Al2TiCl8 (C2/c): calculated and measured properties

Volume
- calculated, r2SCAN+U+rVV10: 25.61 Å³/atom
- expt.: 26.76 Å³/atom (diffraction)